Simulation summary

Calculations on Fe5CoNi4 [C2/m] with EAM (force field) yield a frequency of the lowest Γ-point optical mode (negative values denote imaginary frequencies) of 91.42 cm^-1.
Calculations on ilmenite-type MgSnO3 [R-3, rhombohedral] with GGA-PBEsol yield a D_calc of 5.592 g/cc, an average distance from each atom to its closest neighbor of 2.045 Å, a cell parameter a of 5.279 Å, a c lattice constant of 14.10 Å and a mean distance d_avg of the 6 nearest atoms from the Sn site of 2.090 Å. In the lab, it shows a = 5.234 Å (rhombohedral).
Calculations on In2GaAlO6 [Cm] (-2.4% biaxial strain in the (100) plane) with LDA (remark: doubtful) yield a hole eff. mass (directional harmonic avg.) of 1.654 m0.
Calculations on Mg5Zn3S4Se4 [Cm, monoclinic] with PET-MAD-S 1.6 (machine-learned potential) yield a mean atomic volume of 23.2 Å³/atom.
With PET-OMAD-S (machine-learned potential), we obtain for In2GaAlP4 [P3m1] (P3m1 order with 30% unlike pairs) an energy relative to the P3m1 ordering with 20% unlike pairs of -0.855 meV atom⁻¹.
Calculations on KMgP [P4/nmm, tetragonal] (-4.5% biaxial strain parallel to (110)) with GGA-PBEsol yield a static εr of 10.6.
Calculations on AgFeO2 [Cmcm, orthorhombic] (ε_[100] = +3%, uniaxial) with PET-OMat-S (machine-learned potential) yield a mean atomic volume of 13.1 Å³/atom. Measurements on unstrained AgFeO2 (R-3m) find a volume of 12.39 Å³/atom (diffraction).
Calculations on wurtzite AlAs [P63mc] with GGA-PBEsol yield a hole eff. mass (directional harmonic avg.) of 0.290 m0, a Voigt–Reuss–Hill shear modulus of 38.88 GPa, a Hill Young's modulus EH of 98.84 GPa, a single-crystal elastic constant C11 of 129.8 GPa and a single-crystal elastic constant C12 of 48.93 GPa. In experiments on AlAs (F-43m), the shear modulus is 44 GPa and the Young's modulus is 116 GPa.
Calculations on Hg2O [Pn-3m, cubic] with r²SCAN+rVV10 yield a calculated bandgap of 0.00 eV.
With LDA, we obtain for HfSSe [P3m1] (-1% biaxial strain in the (0001) plane) a strain energy per atom of 2.334 meV atom⁻¹ and an average of the two in-plane principal stresses (tension taken as positive) of -1.778 GPa.
With HSE06@PBE, we obtain for AlIn2Ga3N6 [Cm, monoclinic] (ε_[100] = +0.5%, uniaxial) a calculated bandgap of 2.04 eV.
With GGA-PBEsol, we obtain for Si2N2O [Cmc2_1, orthorhombic] a conduction-band effective mass of 0.46 m0.